CeIrGe (Pnma): theory against experiment

Volume. Calculations give 19.69 Å³/atom with DFT (r2SCAN). In the lab it is 19.52 Å³/atom (diffraction).